Within LDA, Mn3Pt (space group P63/mmc) (+1.5% uniaxial strain along [1-100]) is found to have a volume per atom of 11.3 Å³/atom. Measurements on unstrained Mn3Pt (Pm-3m) find a volume of 14.08 Å³/atom (diffraction).

Within PBE, Sc3Ni9Ga4 (space group Pm-3m) is found to have a volume per atom of 13.2 Å³/atom.

Within PET-OMAD-S (machine-learned potential), Ta2Nb2AsP3 (space group C2) is found to have a volume per atom of 15.9 Å³/atom.

Within rigid-ion Morse (force field), orthorhombic BaTiO3 (remark: doubtful) is found to have a volume per atom of 12.8 Å³/atom. In experiments on it, the volume is 12.85 Å³/atom (diffraction).